DFT results

hexagonal WSi2 [P6222] by DFT-HSE06 → computed band gap 0.43 eV; vs experiment: WSi2 (hexagonal, P6222): band gap = 0.4 eV (film, thermal gap from intrinsic region above 800 K, metastable phase, sheet resistivity vs temperature)
Pd3VB [Pm-3m] by DFT-PBE → computed band gap 0.00 eV
MnFeCrS4 [Imma] by DFT-r2SCAN → formation energy -0.88 eV per atom
ZnK2S2 [Ibam] by DFT-HSE06 → computed least direct gap 3.81 eV; vs experiment: optical gap = 3.9 eV (powder, diffuse reflectance)
BaGe2 [Cmcm] by DFT-r2SCAN → volume 29.0 Å³ per atom; vs experiment: BaGe2 (I41/amd): volume = 27.76 Å³/atom (diffraction)
Sn2Rb3I9 [P3m1] by r²SCAN+rVV10 → magnetic moment 0.00 μB per atom
V2YSr3O8 [P4mm] by DFT-r2SCAN (remark: the magnetic order is undecided) → largest atomic moment 1.16 μB, magnetisation 0.01 T, size of the spin polarisation at Fermi level 14 %, lead of parallel spins over the best other order -1 meV per magnetic atom
GaRuReW [F-43m] by DFT-PBE → formation energy -0.04 eV per atom
CoLiO2 [C2/m] by DFT-r2SCAN → density 5.09 g/cm³, energy above competing phases 125 meV/atom, cohesive energy 4.62 eV/atom; vs experiment: CoLiO2 (layered rhombohedral, R-3m): density = 5.05 g/cm³
InSiSe3 [R-3], orbitals: In Se Si by r²SCAN+rVV10 → share of Si p at the bottom of a free layer's empty states 4 %
TaLuSr2O6 [C2/m] by DFT-HSE06 → computed band gap 5.40 eV
BeB2S4 [Pc] by HSEsol → computed least direct gap 3.72 eV, density 2.72 g/cm³, energy above competing phases 8 meV/atom
Rh7Th4Ge6 [Im-3m] by DFT-r2SCAN → density 10.95 g/cm³, energy above competing phases 24 meV/atom, cohesive energy 5.95 eV/atom, states at Fermi level 0.36 per eV per atom
AgTl2SbSe4 [I-42m] by r²SCAN+rVV10 → bulk modulus 30 GPa
AuSrBaSb [F-43m] by DFT-PBE → computed least direct gap 0.96 eV
Co3CaB2 [P6/mmm] by DFT-r2SCAN → density 6.25 g/cm³, energy above competing phases 47 meV/atom, cohesive energy 4.99 eV/atom, states at Fermi level 0.27 per eV per atom